Simulation summary

Compound; Space group; Case; experimental value; Method; Remark; Result
Gd12Ta3PO28; C2/m; -; -; r2SCAN; -; "shear modulus 81 GPa; Young's modulus 205 GPa"
Mg24Zn8Te31Se; R3m; -; -; HSEsol; -; theoretical E_gap 2.7 eV
beta-Mg2SiO4; -; N substitutional on O; -; r²SCAN, against HSE06's band edges; -; "depth of the donor charge transition level from the CBM 5.27 eV; depth of the deepest N level 3.00 eV; acceptor charge transition level referenced to the VBM 3.00 eV"
Sc4P3Te; P63/mmc; -; -; r2SCAN; -; net magnetic moment μ 0.0 μB/atom
scheelite-type YVO4; I41/a; interstitial S; -; r2SCAN; with the framework broken; S–host binding energy for a single guest atom -4.67 eV
ScTiO; P4/nmm; (001) surface; -; RPBE; -; RPBE adsorption energy of N -0.89 eV
NbW4; C2/m; (100) surface; -; RPBE; -; "RPBE adsorption energy of O -1.91 eV; RPBE adsorption energy of C 1.02 eV; ΔE_C* − ΔE_O* (RPBE) 2.93 eV"
Ca2AuZn; Amm2; -; -; r2SCAN; -; "ρ_calc 5.56 g/cm³; E_hull (compound itself excluded from the hull) 22 meV per atom; cohesive energy 2.83 eV per atom; density of states at the Fermi energy 0.63 per eV per atom"
melilite-type Sr2MgGe2O7; -; neutral O monovacancy, at the O-rich extreme; -; HSE06; -; formation enthalpy 3.5 eV
Ag2MgSiTe4; I-42m; -; -; r2SCAN; -; net magnetic moment μ 0.0 μB/atom
NdNiGe3; Cmmm; neutral Ni monovacancy; -; r2SCAN; 4f moments left out; change in total supercell magnetisation on introducing a vacancy 0.00 Bohr magnetons
Cs2Mn3S4; Ibam; -; -; r²SCAN+rVV10; -; "largest local moment 4.10 Bohr magnetons; μ_0M_s 0.00 T; min(E_non-FM) − EFM -294 meV per magnetic atom"
SrNi4O8; R-3m; -; -; r²SCAN+U+rVV10; -; incompressibility 105 GPa
AcVO4; P21/c; -; -; r²SCAN+U; -; E_f -3.2 eV per atom
Mg2Ti3O8; P6_3mc; Zn interstitial defect; -; the study of a defect (r²SCAN, against HSE06's band edges, with one trapped carrier's self-interaction removed); -; "E_form (mid-gap Fermi level, growth conditions favoring the defect) -2.04 eV; interstitial E_f at EF = Eg/2 (elemental chemical potential) -2.04 eV"
Sr3Co2O6; C2/c; -; Sr3Co2O6 (R-3c): saturation moment per atom 0.4091 μB (powder, in a saturating field, SQUID magnetometry); r²SCAN+U; -; "largest local moment 2.94 Bohr magnetons; μ_0M_s 0.00 T; min(E_non-FM) − EFM -1 meV per magnetic atom"
Ag4In3(AsSe6O24)(SeO4)2(20-1) slab; C2/m; -; -; r2SCAN; -; E_vac − E_VBM 6.2 eV
LaCu3O4; Pm-3n; -; -; r2SCAN; -; volume per atom 12 A^3/atom
chalcopyrite CdSnAs2(211) slab; -; -; -; r²SCAN+rVV10; -; E_surf 0.7 J/m²
GdTe2; P4/nmm; -; -; r2SCAN; -; volume per atom 30 A^3/atom
stibioclaudetite (SbAsO3); -; -; -; r²SCAN+rVV10; -; low-frequency dielectric constant 9
Al15As17S48; Cm; spin polarisation off; -; optB86b-vdW; -; ρ_calc 3.10 g/cm³
TeO2(011) slab; P2_12_12_1; against: SiC; -; band alignment (HSE06, as a correction to r²SCAN); -; "ΔEc vs cubic SiC (HSE06) 1.75 eV; Ev(cubic SiC) − Ev at the HSE06 level 0.30 eV; HSE06 minimum band offset with respect to cubic SiC 0.30 eV"
Ta3Te2; I4/mmm; -; -; vdW-DF-cx; -; net magnetic moment μ 0.0 μB/atom